DFT results

Formula & Space group & Case & lab value & Functional & Calculated energy gap [eV] \\
\hline
Cs4CdHgBr2 & Amm2 & - & - & AM05 & 0.0 \\
monoclinic Ca$_{3}$PbTe$_{2}$Br$_{4}$ & Pm & - & - & r²SCAN & 3.0 \\
orthorhombic Rb$_{2}$NbSeBr$_{3}$F$_{2}$ & Fmm2 & - & - & r²SCAN & 2.0 \\
trigonal AlGeP & P3m1 & on the lattice of AlSiP & - & HSE06 & 1.2 \\
orthorhombic Nb$_{2}$Pd & Fmmm & +0.5% biaxial strain in the (100) plane & - & HSE12s & 0.0 \\
zinc-blende BeS & F$\bar{4}$3m & at 1.5 GPa & BeS (F-43m) at ambient pressure: band gap = 5.5 eV & mBJ & 4.3 \\
tetragonal AuCuIn$_{4}$ & P4/mmm & +1% biaxial strain in the (110) plane & - & r2SCAN+SOC & 0.0 \\
Rb3NbO4 & Imm2 & - & - & r2SCAN0 & 5.5 \\
TiSnSeTe3 & P3m1 & - & - & HSE06 & 0.0 \\
rhombohedral Na$_{3}$Ag$_{3}$SbAs & R3m & - & - & GW (G₀W₀@r2SCAN) & 0.6 \\
orthorhombic TaAu & Cmmm & - & - & HSEsol & 0.0 \\
orthorhombic BaSrSn$_{2}$Se$_{6}$ & Amm2 & - & - & HSE06 & 0.0 \\
tetragonal KCuCl$_{2}$ & I$\bar{4}$2d & +0.75% biaxial strain in the (001) plane & - & DD-RSH-CAM & 5.3 \\
Ba2Cu2STeSe & Cm & - & - & r²SCAN & 1.2 \\
Cs2Sn2Br5I & Amm2 & - & Cs2Sn2Br5I (alloy, Pm-3m): band gap = 1.71 eV (diffuse reflectance) & WC & 0.8 \\
BC8 Si & - & +1% biaxial strain in the (111) plane & unstrained Si (BC8, Ia-3): band gap = 0.03 eV (direct) & LDA & 0.0 \\